{"formula": "Au2In3", "sg": "C2/m", "case": "at 0.5 GPa", "xc": "PBEsol", "mean atomic volume [A^3/atom]": 23}
{"formula": "tetragonal AlNiCoTi", "sg": "P4mm", "xc": "PBE", "mean atomic volume [A^3/atom]": 13}
{"formula": "tetragonal AlGa₂C₂", "sg": "I4/mmm", "xc": "MACE-MPA-0 (machine-learned potential)", "remark": "doubtful: it relaxed to a cell whose proportions differ from the given one's by over 8%", "mean atomic volume [A^3/atom]": 13}
{"formula": "trigonal Ge₂VSbTe₅", "sg": "P3m1", "xc": "rev-vdW-DF2", "mean atomic volume [A^3/atom]": 28}
{"formula": "CrVO4-type FePO₄", "case": "under biaxial strain of -2% in the (001) plane", "xc": "PET-OMat-S (machine-learned potential)", "mean atomic volume [A^3/atom]": 11, "expt.": "unstrained FePO4 (P3121): volume = 13.66 Å³/atom (293 K, diffraction)"}
{"formula": "orthorhombic MoWTaTi", "sg": "Cmm2", "case": "under biaxial strain of +1.6% in the (010) plane", "xc": "EAM (force field)", "mean atomic volume [A^3/atom]": 17}
{"formula": "Mo5RuAl2", "sg": "P-4m2", "xc": "PBEsol", "mean atomic volume [A^3/atom]": 15}
{"formula": "trigonal GaIn₂PAs₂", "sg": "P3m1", "xc": "PBEsol", "mean atomic volume [A^3/atom]": 25}
{"formula": "tetragonal CdLa₂S₄", "sg": "I4̄2d", "xc": "PET-OMAD-S (machine-learned potential)", "mean atomic volume [A^3/atom]": 23}
{"formula": "orthorhombic Sn₂SeS", "sg": "Pmc2₁", "xc": "PBEsol", "mean atomic volume [A^3/atom]": 25}
{"formula": "Pb3Sn2S5", "sg": "C2/m", "xc": "PBEsol", "mean atomic volume [A^3/atom]": 25}
{"formula": "monoclinic TaCrTe₄", "sg": "P2/m", "case": "spin polarization neglected", "xc": "rev-vdW-DF2", "mean atomic volume [A^3/atom]": 26}
{"formula": "θ-Ni2Si", "sg": "P63/mmc", "xc": "LDA", "mean atomic volume [A^3/atom]": 10, "expt.": "volume = 10.51 Å³/atom (diffraction)"}
{"formula": "tetragonal Fe₈Zn₃CoO₁₆", "sg": "P4̄m2", "xc": "PBE+U", "mean atomic volume [A^3/atom]": 11}
{"formula": "monoclinic Y₂GeHfO₇", "sg": "Cm", "xc": "r²SCAN", "mean atomic volume [A^3/atom]": 15}
{"formula": "trigonal Pb₂Co₂RuMn", "sg": "P3̄m1", "case": "ε_[11̄00] = -0.75%, uniaxial", "xc": "PBE", "mean atomic volume [A^3/atom]": 16}